{"formula": "2H-WS2", "sg": "P63/mmc", "case": "neutral W vacancy, 24-atom cell, W-rich", "xc": "r²SCAN", "remark": "doubtful: it includes the strain energy of another functional's geometry", "defect formation energy [eV]": 6.5}
{"formula": "hafnium vanadium tin antimonide (Hf10VSnSb4)", "sg": "C2", "case": "Zr at the Hf position (6-fold site), 1 of 20 replaced", "xc": "SCAN+rVV10", "remark": "doubtful: it includes the strain energy of another functional's geometry", "substitution energy [eV]": -0.3}
{"formula": "iron hafnium fluoride (Fe2HfF8)", "sg": "I-42m", "case": "(1 1 0) surface, 7.0-Å-thick slab", "xc": "r²SCAN", "computed bandgap [eV]": 0.9}
{"formula": "LaPt", "case": "(110) film, about 13 Å thick, with Sc for the outermost La", "xc": "GGA-PBEsol", "WF [eV]": 4.1}
{"formula": "cadmium mercury zinc selenide (Cd4HgZn3Se8)", "sg": "Cm", "xc": "r²SCAN", "lattice parameter along the a axis [Å]": 28.70, "lattice constant b [Å]": 4.199, "lattice parameter c [Å]": 7.291}
{"formula": "SbS2", "sg": "C2/m", "case": "nanosheet, 2-layer-thick film", "xc": "optB88-vdW", "E_vac − E_CBM [eV]": 3.8}
{"formula": "Ca-Zn-Ga compound CaZnGa3", "sg": "I4mm", "case": "(1 0 0) surface, 4.1-Å-thick slab", "xc": "r2SCAN+SOC", "surface formation energy [J m-2]": 0.9}
{"formula": "Co-Pd compound Co3Pd", "case": "film, in (0001) orientation,, roughly 8 Å in thickness, outermost Pd sites occupied by Ni", "xc": "GGA-PBEsol", "average nearest-neighbor distance [Å]": 2.400, "thickness t measured between outermost atomic centres [Å]": 5.954, "distance from a substituted site to the nearest host atom in the film [Å]": 2.424}
{"formula": "wurtzite CdTe", "sg": "P63mc", "expt.": "CdTe (F-43m): Debye temperature = 160 K (calorimetric, limit T to 0 K); CdTe (zincblende, F-43m): Poisson's ratio = 0.41, longitudinal speed of sound = 3.35 km/s, transverse speed of sound = 1.7 km/s (300 K)", "xc": "r²SCAN", "stiffness matrix element C44 [GPa]": 11.34, "Poisson's ratio (Hill)": 0.349, "longitudinal wave velocity of the polycrystalline aggregate [km/s]": 3.221, "transverse sound velocity vt of the polycrystalline aggregate [km/s]": 1.553, "Debye temperature ΘD from the average sound velocity [K]": 158.4}
{"formula": "cesium calcium manganese chloride (CsCaMnCl6)", "sg": "C2", "case": "neutral Cu interstitial, simulation box of 27 atoms", "xc": "r2SCAN+rVV10", "remark": "doubtful: the moment doesn't fit the electron count, so bands are partly filled on this k-mesh", "total spin magnetic moment of the cell [Bohr magnetons]": 14.49, "highest spin magnetic moment among all atomic sites [Bohr magnetons]": 4.408}
{"formula": "ordered Hf0.25Zr0.75Zn2", "sg": "P3m1", "xc": "HSE", "density of states within about 0.4 eV of the Fermi energy [states/eV per atom]": 0.789}
{"formula": "molybdenum cobalt nickel silicide (Mo3CoNi2Si3)", "sg": "Imm2", "case": "(1 0 0) surface, 5.5-Å-thick slab", "xc": "HSE", "WF [eV]": 4.7}
{"formula": "4H-BaRuO3", "sg": "P63/mmc", "xc": "rMS-RPBEl", "remark": "doubtful: it includes the strain energy of another functional's geometry", "E_f [eV atom⁻¹]": -1.7}
{"formula": "Co-Pt-Ni compound Co2PtNi4", "sg": "Imm2", "case": "(1 0 0) surface, 3.8-Å-thick slab", "xc": "r²SCAN", "WF [eV]": 4.5}
{"formula": "yttrium manganese nickel phosphide (Y2MnNi4P3)", "sg": "P-4m2", "case": "neutral P vacancy defect (4-fold site), simulation box of 40 atoms", "xc": "HSE03", "total spin magnetic moment of the cell [Bohr magnetons]": 17.14, "highest spin magnetic moment among all atomic sites [Bohr magnetons]": 4.063}
{"formula": "Mg-Y-Zn-Cd compound MgY2Zn3Cd", "sg": "Cm", "xc": "PET-MAD-S 1.6 (machine-learned potential)", "mean atomic volume [A^3/atom]": 21}
{"formula": "yttrium indium oxide (YInO3)", "sg": "P6_3cm", "expt.": "band gap = 3.8 eV (powder, diffuse reflectance edge)", "xc": "B3PW91", "computed width of the largest electronic gap close to EF [eV]": 3.902, "computed occupied-unoccupied gap [eV]": 3.902}
{"formula": "W-Mo compound W2Mo", "sg": "I4/mmm", "case": "(0 0 1) surface, 9.4-Å-thick slab", "xc": "GGA-PBEsol", "computed bandgap [eV]": 0.0}
{"formula": "Pb2SO5", "sg": "C2/m", "xc": "AK13", "remark": "doubtful", "hole effective mass mh* harmonically averaged over directions [m₀]": 2.262}
{"formula": "ScAlO3 perovskite", "case": "Se at the Al position, 1 of 8 replaced", "xc": "HSE", "computed width of the largest electronic gap close to EF [eV]": 1.812, "computed occupied-unoccupied gap [eV]": 1.812, "total spin magnetic moment of the cell [Bohr magnetons]": 1, "highest spin magnetic moment among all atomic sites [Bohr magnetons]": 0.316}
{"formula": "Sr-Ag compound Sr5Ag3", "sg": "Fmmm", "xc": "HSEsol", "density of states within about 0.4 eV of the Fermi energy [states/eV per atom]": 0.589}
{"formula": "Ta-Cr-Mn compound Ta4CrMn", "sg": "P4/mmm", "xc": "GGA-PBEsol", "computed bandgap [eV]": 0.0}
{"formula": "WSiC2", "sg": "R3m", "case": "neutral W vacancy defect, 28-atom supercell, elemental reference states", "xc": "GGA-PBEsol", "defect formation energy [eV]": 2.9}
{"formula": "Sn3GeS4Se4", "case": "neutral Se vacancy (site 1 of 4) in a sheet, 36-atom cell, from the pure elements", "xc": "r2SCAN+SOC", "remark": "doubtful: it includes the strain energy of another functional's geometry", "defect formation energy [eV]": 1.2}